Q: What does PW91 give for PbGe [I-4m2]?
A: The volume per atom is 26.6 Å^3/atom.

Task: estimate the PBEsol+D3(BJ) result for Li3Ag2F5 [Immm].
Answer: electron effective mass 0.86 m0

Task: estimate the DFT (PBEsol) result for Ba2ZrTiO6 [Pmm2] (at 9 GPa).
Answer: distance from barium to the furthest atom in its first coordination sphere 2.919 Å and volumetric strain -5.162 %

Task: estimate the AM05 result for BaPbZr2O6 [Amm2].
Answer: directionally averaged hole effective mass (harmonic mean) 1.587 m0

Q: What does r2SCAN meta-GGA give for RuCo3NiSi10 [Cm] (+1% uniaxial deformation along [010])?
A: The distance from ruthenium to the furthest atom in its first coordination sphere is 2.438 Å and the ⟨ε_⊥⟩ is -0.338 %.

Q: What does DFT (PBEsol) give for NbVN2 [Pmm2] ((001) biaxial strain, ε = +1.5%)?
A: The volume per atom is 9.8 Å^3/atom.

Q: What does DFT (PBE) give for ordered CdS0.5Se0.5 [R-3m] (under an applied pressure of 2 GPa) (remark: doubtful)?
A: The electronic DOS in a window of about ±0.2 eV centered on the Fermi energy is 0.102 states/eV per atom.

Task: estimate the HSE03 result for In2PAs [P3m1].
Answer: theoretical direct gap E_g,dir 0.477 eV

Task: estimate the DFT-LDA result for VNbSe4 [Cmmm] ((001) biaxial strain, ε = +1%).
Answer: electronic DOS in a window of about ±0.2 eV centered on the Fermi energy 0.760 states/eV per atom and maximum atom-resolved spin moment 0.000 Bohr magnetons

Task: estimate the DFT (PBE) result for CoNi3Si4 [Pm].
Answer: shortest Si–neighbor distance in the first coordination shell 2.266 Å and distance from silicon to the furthest atom in its first coordination sphere 2.683 Å

Task: estimate the DFT (PBE) result for Mg2HfTiO6 [Fm-3m].
Answer: volume per atom 12.4 Å^3/atom

Task: estimate the PET-OMAD-S (machine-learned potential) result for CsPbClI2 [Pmmm].
Answer: volume per atom 42.1 Å^3/atom

Q: What does r2SCAN meta-GGA give for cubic CrN (remark: not the ground state)?
A: The electronic DOS in a window of about ±0.2 eV centered on the Fermi energy is 0.297 states/eV per atom, the mean Fermi speed is 2.784 10⁵ m/s, the spin polarization near the Fermi level is 72.93 % and the maximum atom-resolved spin moment is 2.869 Bohr magnetons.
When it is measured, the ordered moment is 2.4 μB (for Cr, in the orthorhombic phase below the Néel point, by neutron diffraction).

Q: What does DFT (PBEsol) give for ordered K1.5Li0.5O [Pn-3m] (under an applied pressure of 8 GPa)?
A: The volume per atom is 16.1 Å^3/atom.

Q: What does DFT-LDA give for a 2D sheet of TaO2?
A: The DOS(E_F) is 0.642 states/eV per atom.

Q: What does DFT (PBE) give for BaSrTi2O6 [P4/mmm] ((001) biaxial strain, ε = -1.5%)?
A: The total energy per atom referenced to zero strain is 6.391 meV atom⁻¹ and the average in-plane stress (σ_xx + σ_yy)/2 (tensile > 0) is -5.304 GPa.